SCAN+rVV10 predicts that GaAl3In2P6 (P1) has a cell volume per atom of 21.8 Å^3/atom.

DFT-HSE06 predicts that PtRh3 (I4/mmm) has a cell volume per atom of 13.9 Å^3/atom.

DFT-PBEsol predicts that Ni2Sc2Si (Immm) has a cell volume per atom of 15.0 Å^3/atom.

DFT-PBEsol predicts that Ni2PtCo5 (I4/mmm) has a cell volume per atom of 11.1 Å^3/atom.

PET-OMat-S (machine-learned potential) predicts that Co2LaSrN2 (P-4m2) has a cell volume per atom of 16.5 Å^3/atom.

vdW-DF3-opt1 predicts that SnLi2Br6 (R-3) (under 4 GPa pressure) has a cell volume per atom of 22.6 Å^3/atom.

B1WC gives ordered Rb0.5Li2.5Bi (P3m1) a cell volume per atom of 26.6 Å^3/atom.

SevenNet-0+D3(BJ) (machine-learned potential) predicts that rocksaline MoMgN2 (under biaxial strain of +1% in the (0001) plane) has a cell volume per atom of 9.8 Å^3/atom. Measurements on unstrained MoMgN2 (P63/mmc) find a volume of 9.68 Å³/atom (298 K, diffraction).

SG4 predicts that MgY2Al (Fm-3m) has a cell volume per atom of 24.3 Å^3/atom.

BLYP predicts that AlMnIr2 (P4/mmm) has a cell volume per atom of 14.6 Å^3/atom.

LDA+U gives MgCdSe2 (Cm) (at 1 GPa) a cell volume per atom of 25.9 Å^3/atom.

rigid-ion Morse (force field) predicts that 2H-AlCuO2 (P6_3/mmc) (under biaxial strain of -1.2% in the (11-20) plane) has a cell volume per atom of 9.7 Å^3/atom. When unstrained AlCuO2 (P63/mmc) is measured, the volume is 9.99 Å³/atom (diffraction).

DFT-PBEsol gives tetragonal TiPbO3 (remark: doubtful: it relaxed to a cell whose proportions differ from the given one's by over 8%) a cell volume per atom of 12.7 Å^3/atom. In the lab, it shows a volume of 12.67 Å³/atom (158 K, diffraction).

DFT-PBEsol gives CoAl (P4/mmm) a cell volume per atom of 11.2 Å^3/atom.

r2SCAN+D3(BJ)-ATM gives Sn2HfO6 (R-3) (under 2 GPa pressure) a cell volume per atom of 13.0 Å^3/atom.

r2SCAN+D3(BJ) gives SnNa2O3 (C2/c) a cell volume per atom of 14.4 Å^3/atom.

DFT-r2SCAN predicts that KScPo2 (P63/mmc) has a cell volume per atom of 35.3 Å^3/atom.

r2SCAN+SOC gives BaSrPt2Ge6 (Amm2) a cell volume per atom of 21.1 Å^3/atom.

vdW-DF-cx predicts that Ca2SiO4 (Pbam) has a cell volume per atom of 11.1 Å^3/atom. Experiment gives Ca2SiO4 (P21/c) a volume of 12.32 Å³/atom (diffraction).

AM05 gives C54 TiGe2 (Fddd) a cell volume per atom of 15.6 Å^3/atom. In the lab, TiGe2 (Fddd) shows a volume of 15.97 Å³/atom (diffraction).

AM05 predicts that Zr3HfCN3 (Pmm2) has a cell volume per atom of 11.9 Å^3/atom.

DFT-r2SCAN predicts that PdCo2Pt (P4mm) (remark: doubtful: it relaxed to a cell whose proportions differ from the given one's by over 8%) has a cell volume per atom of 13.2 Å^3/atom.

DFT-PBEsol predicts that Sr7CaAs4 (R3m) has a cell volume per atom of 41.9 Å^3/atom.

DFT (LDA) gives ordered Ca2Si0.5Ge0.5 (R-3m) a cell volume per atom of 28.6 Å^3/atom.

DFT-PBEsol gives LaPdMnGe2 (I-4m2) (+2% biaxial strain in the (110) plane) a cell volume per atom of 19.1 Å^3/atom.

PET-OMat-S (machine-learned potential) predicts that CrB-type VB has a cell volume per atom of 9.1 Å^3/atom. Experimentally, it has a volume of 9.16 Å³/atom (295 K, diffraction).

DFT-HSE06 gives C5Si3 (Amm2) a cell volume per atom of 9.6 Å^3/atom.

DFT (LDA) predicts that Li3Zn (I4/mmm) has a cell volume per atom of 15.1 Å^3/atom.

SevenNet-0 (machine-learned potential) gives InTaO4 (P21/c) a cell volume per atom of 12.6 Å^3/atom. Measurements on InTaO4 (P2/c) find a volume of 11.98 Å³/atom (diffraction).

PET-OMat-S (machine-learned potential) gives Ti2Pt2NiCuAl2 (P-4m2) (at 5 GPa) a cell volume per atom of 14.0 Å^3/atom.

DFT-r2SCAN gives Ca2MgS3 (Immm) a cell volume per atom of 21.3 Å^3/atom.

PET-MAD-S 1.6 (machine-learned potential) gives Zn4ScCa (Pmmm) a cell volume per atom of 18.7 Å^3/atom.